First-principles data

Formula  Symmetry  Case  Theory  Remark  Result  experiment
RhIr2Mg3  P4/mmm  -  PBEsol  -  B_0 146 GPa  -
GaAlO3  R3m  P = 2 GPa  rev-vdW-DF2  -  theoretical lowest direct band-gap energy E_dir 2.713 eV  GaAlO3 (alloy, R-3c): band gap 6.45 eV (film, XPS energy-loss onset)
ScVO4  Cmcm  -  GAM  -  relative permittivity ε_r (electronic contribution, averaged over directions) 4.447; static refractive index n(0) averaged over directions 2.109  -
In4BAs2PSb2  Cm  -  r2SCAN  -  theoretical density 5.540 g cm⁻³; mean nearest-neighbour distance 2.439 Å; a 14.04 Å; lattice parameter b 4.204 Å; lattice parameter c 10.34 Å; conventional unit cell angle β 118.5 °  -
ordered Ga0.8Al0.2P  I-4  -  HSE06  -  theoretical lowest direct band-gap energy E_dir 2.912 eV  -
Al6PAs5  P-4m2  -  PBEsol+D3  doubtful: it includes the strain energy of another functional's geometry  ΔE_f -0.45 eV per atom  -
LiCu3TiS4  P-43m  -  PET-MAD-S 1.6 (machine-learned potential)  -  atomic volume 18.3 A^3/atom  -
Rb4TlBr5  I4  -  MACE-MPA-0 (machine-learned potential)  -  maximum zone-centre vibrational frequency of the computational cell 84.85 cm^-1  -
NaCaCoH6  F-43m  -  LDA  -  electron effective mass 0.64 mₑ  -
Sr2CdPAs  P2_1/m  -  MACE-MPA-0 (machine-learned potential)  -  Hill-averaged shear modulus G_H 16.97 GPa; Young's modulus E in the Hill approximation 44.88 GPa; maximum zone-centre vibrational frequency of the computational cell 262.7 cm^-1; ν_VRH 0.322; longitudinal sound velocity v_l (polycrystalline) 3.788 km s⁻¹; polycrystalline shear wave velocity 1.940 km s⁻¹  -
ordered Si0.5Sn0.5  Imm2  P = 4 GPa  r2SCAN  -  longest Si bond length in the first coordination shell 2.582 Å; volumetric strain -5.849 %  -
ZrTa2Rh9  P-3m1  -  BEEF-vdW  -  atomic volume 15.2 A^3/atom  -
Si5C  P3m1  P = 4 GPa  MACE-MPA-0 (machine-learned potential)  -  frequency of the lowest Γ-point optical mode (negative values denote imaginary frequencies) 87.90 cm^-1  -
K5AuO2Se  P4/mmm  -  HSE06  -  frequency of the lowest Γ-point optical mode (negative values denote imaginary frequencies) 58.66 cm^-1  -
Ag3Sn  Pmm2  -  r2SCAN  -  ħω_p (directional average) 7.258 eV; directionally averaged resistivity–mean free path product 11.41 10⁻¹⁶ Ω m²  -
YTaAs  I4/mmm  +2.25% biaxial strain in the (001) plane, other dimensions held  HSE06  without LO-TO splitting  highest-frequency Γ mode without LO–TO splitting 206 cm^-1  -
In4Al3P6Sb  Cm  -  GW (G₀W₀@PBEsol)  -  theoretical E_gap 1.69 eV  -
Al4P3As  Amm2  -4.5% biaxial strain in the (010) plane  HSE06  -  theoretical lowest direct band-gap energy E_dir 1.252 eV  -
ordered AuIn0.2Al0.8  P4/mmm  -  PBEsol  without LO-TO splitting  highest-frequency Γ mode without LO–TO splitting 278 cm^-1  -
Pd2Ag2Zn  I4/mmm  -  LAK  -  average DOS within approximately ±0.2 eV of the Fermi level 0.226 states/eV per atom  -
Cu2In  Cmcm  -  PBEsol+D3(BJ)  -  theoretical E_gap 0.00 eV  -
ZnReO3  R-3  -  PBEsol  -  Hill-averaged shear modulus G_H 63.76 GPa; Young's modulus E in the Hill approximation 173.7 GPa; elastic stiffness c11 317.9 GPa; elastic stiffness c12 152.4 GPa; elastic stiffness c13 149.2 GPa  -
Sc3S2  R-3m  -  rev-vdW-DF2  -  average DOS within approximately ±0.2 eV of the Fermi level 0.959 states/eV per atom  -
corundum-type V2O3  R-3c  biaxially strained by -1.2% in the (10-10) plane  PET-OMat-S (machine-learned potential)  -  atomic volume 10.6 A^3/atom  unstrained V2O3 (R-3c): volume 9.86 Å³/atom (diffraction)